Formula; Symmetry; Case; Method; Remark; Result; measured
SiGe; C2/m; -; r²SCAN; -; "lattice constant a 13.01 Å; lattice constant b 3.927 Å; lattice constant c 6.790 Å; density 3.917 g/cm³; mean distance to the nearest neighbour 2.377 Å; β of the conventional cell 100.0 °"; -
O4TiW; Pmn21; under 4 GPa pressure; vdW-DF-cx; -; volume 11 Å³/atom; -
Ba3Sn2; P43212; -; PBE+D3(BJ); -; hole mass (harmonic mean over directions) 0.878 m_e; -
Br4Cl2LaSc; Pm; uniaxially strained by -0.75% along [001]; SCAN; doubtful: the cell may not be fully relaxed; hole mass (harmonic mean over directions) 2.224 m_e; -
Hg2STe; P3m1; -; PET-OMat-S+D3(BJ) (machine-learned potential); -; "elastic constant C44 6.80 GPa; Poisson's ratio (Hill average) 0.406; longitudinal speed of sound in a polycrystal 2.712 km/s; transverse speed of sound in a polycrystal 1.081 km/s; elastic Debye temperature 116.6 K"; -
AuIn3; Fm-3m; -; GGA-PBEsol; doubtful; mean Fermi velocity 11.27 10⁵ m/s; -
CoFe6Pt; P4/mmm; ε_biax = -0.5% in the (001) plane; PET-OMat-S (machine-learned potential); -; volume 12 Å³/atom; -
Ba3O9SrTa2; P-3m1; ε_biax = +1.6% in the (11-20) plane; r²SCAN; doubtful; hole mass (harmonic mean over directions) 1.837 m_e; -
O4SiZr; I41/amd; +1.5% biaxial (001) strain at constant perpendicular cell length; GGA-PBEsol; -; "mean distance to the nearest neighbour 1.730 Å; shortest distance from O to its first shell of neighbours 1.643 Å; longest distance from O to its first shell of neighbours 1.643 Å"; -
CoNiRuSi6; Imm2; -; DFT-LDA; doubtful: it includes the strain energy of another functional's geometry; formation energy -0.5 eV/atom; -
OZn; -; ε_biax = -3% in the (0001) plane; GGA-PBEsol; -; volume 11 Å³/atom; unstrained OZn (P63mc): volume 11.80 Å³/atom (diffraction)
GaN2Sc; P4/mmm; -; MACE-MPA-0 (machine-learned potential); -; "shear modulus (Hill average) 110.9 GPa; Young's modulus (Hill average) 278.9 GPa; elastic constant C11 386.7 GPa; elastic constant C12 67.48 GPa; elastic constant C13 131.2 GPa; elastic constant C33 294.9 GPa"; -
GeO8Si2Sn; Pmmm; -; RPBE; -; formation energy -1.6 eV/atom; -
Al3B5C; Amm2; ε_biax = -1.5% in the (001) plane; GGA-PBE; -; "density of states within about 0.2 eV of the Fermi level 0.168 states/eV per atom; energy relative to the unstrained cell 5.607 meV/atom; mean in-plane stress, positive in tension -6.420 GPa"; -
Ni2MgGe; Fm-3m; -; MACE-MPA-0 (machine-learned potential); -; volume 13 Å³/atom; -
CNNbTa; P-6m2; +2% biaxial (0001) strain at constant perpendicular cell length; GGA-PBE; -; theoretical band gap 0.0 eV; -
CoCu2SiTe4; I-42m; -; PET-OMat-S (machine-learned potential); "not the ground state; without LO-TO splitting"; highest zone-center phonon 309 cm-1; -
CrNaP2S7; C2; -; GGA-PBEsol; -; largest spin moment on one atom 2.641 μB; -
Sb2SeTe2; -; isolated sheet, εxx = +1.5%, other strain components zero, x ∥ shortest lattice vector; r²SCAN; doubtful; hole mass (harmonic mean over directions) 0.495 m_e; -
Mo2S7SeTa2; P3m1; lattice parameters set to Mo2V2S7Se values; r²SCAN+rVV10; doubtful; density of states within about 0.4 eV of the Fermi level 0.326 states/eV per atom; -
SiCO4; C2221; at 15 GPa; GGA-PBE; -; hole mass (harmonic mean over directions) 1.692 m_e; -
Li2PtF6; P42/mnm; +3% biaxial strain in the (001) plane, other dimensions held; GGA-PBE; doubtful; hole mass (harmonic mean over directions) 7.518 m_e; -
Al12Mo; Im-3; -; GGA-PBE; -; "density 3.199 g/cm³; mean distance to the nearest neighbour 2.732 Å; lattice constant a 7.581 Å; mean distance from the Mo site to its 12 nearest neighbours 2.732 Å"; density 3.28 g/cm³ (pycnometric), a = 7.575 Å (body-centred cubic)
LiMgPd2; Fm-3m; -; GGA-PBE; -; "density of states within about 0.2 eV of the Fermi level 0.188 states/eV per atom; mean Fermi velocity 10.70 10⁵ m/s; shear modulus (Hill average) 34.68 GPa; Young's modulus (Hill average) 91.58 GPa; elastic constant C11 112.0 GPa; elastic constant C12 71.39 GPa"; -